Simulation summary

When an Ag-for-Hg substitution in Hg1 Mg1 Se2 [P21/m] (1-in-8 replacement) is calculated with r2SCAN, the unit-cell edge length a is 3.988 Å, the unit-cell parameter b is 6.878 Å, the c is 7.176 Å, the average distance from the dopant site to its 3 nearest neighbors is 2.544 Å and the relative variation of the volume per atom is -0.560 %.
We ran r2SCAN on Mo substituting for Hf (12-fold site) in Hf5Te4 [I4/m] (1 in 15) and found that its unit-cell edge length a is 10.61 Å, its c is 3.830 Å, its average distance from the dopant site to its 12 nearest neighbors is 3.041 Å and its relative variation of the volume per atom is -1.122 %.
When D03-ordered Fe3Al is calculated with PBEsol, the unit-cell edge length a is 5.662 Å. Measurements on Fe3Al (Fm-3m) find a = 5.791 Å (D0_3).
When Li2HgSiSe4 [I-42m] is calculated with HSE06, the unit-cell edge length a is 5.756 Å, the c is 11.59 Å, the volumetric mass density is 4.832 g/cm^3, the nearest-neighbor distance averaged over all atoms is 2.393 Å and the smallest interatomic separation is 2.280 Å.
When a B-for-C substitution (next to 3 Hf and 3 Zr) in C2 Hf4 N5 Zr3 [Cm] (1-in-6 replacement) is calculated with r2SCAN, the unit-cell edge length a is 5.633 Å, the unit-cell parameter b is 3.253 Å, the c is 18.66 Å, the average distance from the dopant site to its 6 nearest neighbors is 2.323 Å and the relative variation of the volume per atom is 0.597 %.
When a (100) surface slab of Fe1 Ni8 Pt2 (approximately 12 Å thick, indexed in the unit cell of the ordered structure) is calculated with PBEsol, the unit-cell edge length a is 3.585 Å, the unit-cell parameter b is 5.672 Å, the nearest-neighbor distance averaged over all atoms is 2.426 Å and the distance between the outermost atomic planes is 11.52 Å.
When Mo1 Pd4 [R-3m] is calculated with r2SCAN, the unit-cell edge length a is 2.762 Å, the c is 33.99 Å, the volumetric mass density is 11.57 g/cm^3, the nearest-neighbor distance averaged over all atoms is 2.740 Å and the smallest interatomic separation is 2.726 Å.
When a Ta-for-Nb substitution in C1 In1 Nb1 V1 [P-3m1] (1-in-8 replacement) is calculated with r2SCAN, the unit-cell edge length a is 3.116 Å, the c is 13.89 Å, the average distance from the dopant site to its 3 nearest neighbors is 2.157 Å and the relative variation of the volume per atom is -0.115 %.
We ran r2SCAN on rock-salt InSe [Fm-3m] and found that its unit-cell edge length a is 5.864 Å.
When an I-for-Br substitution in Br1 Cl5 Cs2 Os1 [I4mm] (1-in-4 replacement) is calculated with r2SCAN, the unit-cell edge length a is 7.442 Å, the c is 10.36 Å, the mean dopant–nearest-neighbour distance is 2.673 Å and the relative variation of the volume per atom is 1.927 %.
When a Hg-for-Ag substitution (6-fold site) in Ag1 O3 Te1 [P21/m] (1-in-8 replacement) is calculated with r2SCAN, the unit-cell edge length a is 5.479 Å, the unit-cell parameter b is 7.414 Å, the c is 7.028 Å, the average distance from the dopant site to its 6 nearest neighbors is 2.635 Å and the relative variation of the volume per atom is 1.287 %.
When an In-for-Ga substitution (site 3 of 3) in Al3 Ba2 Ga4 Mg1 [C222] (1-in-12 replacement) is calculated with r2SCAN, the unit-cell edge length a is 6.492 Å, the unit-cell parameter b is 6.532 Å, the c is 11.19 Å, the average distance from the dopant site to its 5 nearest neighbors is 2.847 Å and the relative variation of the volume per atom is 1.518 %.
We ran r2SCAN on Al1 As2 Ga3 N2 [Pm] and found that its unit-cell edge length a is 5.984 Å, its unit-cell parameter b is 3.545 Å and its c is 6.191 Å.
We ran r2SCAN on an In-for-Sn substitution in As1 Ni2 Sn1 [Pmmn] (1-in-8 replacement) and found that its unit-cell edge length a is 3.758 Å, its unit-cell parameter b is 5.050 Å, its c is 6.493 Å, its average distance from the dopant site to its 6 nearest neighbors is 2.663 Å and its relative variation of the volume per atom is -0.021 %.
When Bi substituting for Sn (next to 1 S and 5 Se) in VSnS2Se2 [Pm] (12.5% Bi) is calculated with rVV10, the unit-cell edge length a is 6.596 Å, the unit-cell parameter b is 3.615 Å, the c is 11.68 Å, the average distance from the dopant site to its 6 nearest neighbors is 2.879 Å and the relative variation of the volume per atom is 0.940 %.
We ran PBEsol on Sn substituting for Si in Fe2Si [P-3m1] (1 in 12) and found that its unit-cell edge length a is 3.912 Å, its c is 4.819 Å, its average distance from the dopant site to its 8 nearest neighbors is 2.496 Å and its relative variation of the volume per atom is 2.438 %.
We ran r2SCAN on a Cd-for-Al substitution in A15 Nb3Al (12.5% Cd doping) and found that its unit-cell edge length a is 5.197 Å, its average distance from the dopant site to its 12 nearest neighbors is 2.970 Å and its relative variation of the volume per atom is 0.711 %.
When Ba6SSe3Te2 [C2/m] is calculated with r2SCAN, the unit-cell edge length a is 20.82 Å, the unit-cell parameter b is 4.770 Å and the c is 9.569 Å.
We ran PBEsol on Au substituting for Ag (3-fold site) in Ag2SiS3 [P21/c] (1 in 8) and found that its unit-cell edge length a is 6.588 Å, its unit-cell parameter b is 6.572 Å, its c is 13.22 Å, its average distance from the dopant site to its 3 nearest neighbors is 2.512 Å and its relative variation of the volume per atom is 1.954 %.
When In substituting for Ag (10-fold site) in Ba5Ag3 [Fmmm] (1 in 12) is calculated with PBEsol, the unit-cell edge length a is 12.33 Å, the unit-cell parameter b is 12.36 Å, the c is 16.20 Å, the average distance from the dopant site to its 10 nearest neighbors is 3.754 Å and the relative variation of the volume per atom is 0.606 %.
We ran r2SCAN on Ir1 Si2 Y2 [P4/mbm] and found that its unit-cell edge length a is 6.497 Å, its c is 4.477 Å, its volumetric mass density is 7.490 g/cm^3, its nearest-neighbor distance averaged over all atoms is 2.626 Å and its smallest interatomic separation is 2.455 Å.
When Au3 Sb2 [Ibam] is calculated with PBEsol, the unit-cell edge length a is 6.637 Å, the unit-cell parameter b is 11.35 Å and the c is 5.835 Å.
When a Ti-for-Pt substitution in cubic Pt3Al (8.33% Ti doping) is calculated with r2SCAN, the unit-cell edge length a is 3.900 Å, the average distance from the dopant site to its 12 nearest neighbors is 2.760 Å and the relative variation of the volume per atom is 0.709 %.
We ran PBEsol on a S-for-O substitution (4-fold site) in O12 U1 Y6 [R-3] (1-in-24 replacement) and found that its unit-cell edge length a is 9.971 Å, its c is 9.303 Å, its average distance from the dopant site to its 4 nearest neighbors is 2.578 Å and its relative variation of the volume per atom is 2.503 %.
We ran r2SCAN on a Sn-for-As substitution (site 2 of 6) in As6 Ga1 In6 P1 [Cm] (1-in-18 replacement) and found that its unit-cell edge length a is 7.392 Å, its unit-cell parameter b is 4.267 Å, its c is 24.62 Å, its average distance from the dopant site to its 4 nearest neighbors is 2.747 Å and its relative variation of the volume per atom is 1.125 %.
When a Mo-for-Nb substitution (site 3 of 7) in Al4 C4 Nb7 Ti1 [P3m1] (14.3% Mo doping) is calculated with r2SCAN, the unit-cell edge length a is 3.088 Å, the c is 27.69 Å, the average distance from the dopant site to its 3 nearest neighbors is 2.116 Å and the relative variation of the volume per atom is -1.203 %.
We ran r2SCAN on a Zn-for-Ge substitution in Fe13 Ge3 [Pm-3m] (1-in-6 replacement) and found that its unit-cell edge length a is 5.773 Å, its average distance from the dopant site to its 8 nearest neighbors is 2.510 Å and its relative variation of the volume per atom is 0.358 %.
When a Li-for-Ca substitution in Ca2 Fe1 O6 Pb1 [P21/c] (1-in-8 replacement) is calculated with HSE06 (remark: not the ground state), the unit-cell edge length a is 5.425 Å, the unit-cell parameter b is 5.649 Å, the c is 9.464 Å and the relative variation of the volume per atom is -2.429 %.
When a Li-for-Ag substitution (site 4 of 5) in Ag5 Al3 [R3m] (1-in-20 replacement) is calculated with r2SCAN, the unit-cell edge length a is 2.914 Å, the c is 54.19 Å, the average distance from the dopant site to its 12 nearest neighbors is 2.873 Å and the relative variation of the volume per atom is -0.539 %.
We ran r2SCAN on K1 La1 Na1 Nb1 O5 [P4/nmm] and found that its unit-cell edge length a is 5.796 Å and its c is 8.272 Å. As measured, K1 La1 Na1 Nb1 O5 (P4/nmm) has a = 5.803, c = 8.271 Å (295 K, powder XRD).
When a Se-for-N substitution in B1 Hf5 N4 [I4/m] (1-in-12 replacement) is calculated with r2SCAN, the unit-cell edge length a is 7.376 Å, the c is 4.627 Å, the average distance from the dopant site to its 6 nearest neighbors is 2.542 Å and the relative variation of the volume per atom is 4.556 %.
When a Mn-for-Si substitution in chalcopyrite MgSiAs2 [I-42d] (1-in-8 replacement) is calculated with r2SCAN, the unit-cell edge length a is 5.922 Å, the c is 10.73 Å, the average distance from the dopant site to its 4 nearest neighbors is 2.416 Å and the relative variation of the volume per atom is 0.582 %.